Calculated properties

Calculations on CdHgZnTe3 in P3m1 with MACE-MPA-0 (machine-learned potential) yield a V/N of 35 A^3/atom.
Calculations on CoPtCu in P3m1 (+1.6% biaxial strain in the (0001) plane) with EAM (force field) yield a V/N of 13 A^3/atom.
Calculations on rutile titanium(IV) oxide in P4$_2$/mnm with rigid-ion Morse (force field) yield a V/N of 10 A^3/atom. Experiment gives it a volume of 10.39 Å³/atom (300 K, diffraction).
With PBEsol, we obtain for ZnGa$_2$ in Fm$\bar{3}$m a V/N of 18 A^3/atom.